Simulation summary

1. MgLu2B6 (P6/mmm), P6/mmm order with 33% unlike pairs: HSE06 hybrid DFT (remark: doubtful: it includes the strain energy of another functional's geometry) ΔE relative to the P6/mmm ordered structure (67% unlike pairs) 8.796 meV atom⁻¹
2. monoclinic Au4CdHf (C2/m), constrained to the HfAu4Zn lattice: GGA-PBEsol density of states N(E) averaged over approximately EF ± 0.2 eV 0.299 states/eV per atom, isotropic shear modulus μ (Hill approximation) 49.11 GPa, Young's modulus E in the Hill approximation 136.0 GPa, νH 0.384, longitudinal sound velocity vl (polycrystalline) 3.865 km/s, transverse elastic wave velocity in the polycrystal 1.675 km/s
3. rhombohedral CoGe2PdSi2 (R-3m), constrained to the RuPdGe2Si2 lattice: r2SCAN meta-GGA density of states N(E) averaged over approximately EF ± 0.2 eV 0.276 states/eV per atom
4. monoclinic LiNbO6Sc2 (P21/c): DSH computed lowest direct band-gap energy E_dir 6.389 eV
5. montroydite (HgO) (Pnma), -2.4% uniaxial strain along [010]: optB88-vdW CBM effective mass 1.33 m₀
6. orthorhombic MgPbSeTe (Pmn21): LMBJ computed VBM–CBM gap 1.58 eV
7. LuTaO4 (I41/amd): SCAN cell volume per atom 13.9 Å3/atom [experiment: LuTaO4 (P2/c): volume 11.92 Å³/atom (diffraction)]
8. tetragonal MnPt9Sc2 (I4/mmm), I4/mmm-ordered, unlike-pair fraction 67%: PET-OMat-S (machine-learned potential) (remark: not the ground state) transverse elastic wave velocity in the polycrystal 2.149 km/s, Debye temperature (elastic) 285.0 K
9. tetragonal Al4Ge2La2Ni (I4/mmm): HSE06 hybrid DFT (remark: doubtful: it includes the strain energy of another functional's geometry) heat of formation -0.71 eV atom⁻¹
10. rhombohedral In2Mg3Ni2 (R-3m): BEEF-vdW cell volume per atom 18.4 Å3/atom
11. monoclinic Co7Ni3 (C2/m): r2SCAN meta-GGA density of states N(E) averaged over approximately EF ± 0.2 eV 0.851 states/eV per atom, DOS spin polarization near EF -68.99 %, largest local magnetic moment (spin contribution) 1.938 μB
12. rhombohedral CrF6Mg (R-3): GGA-PBEsol magnetic moment per atom 0.25 μB/atom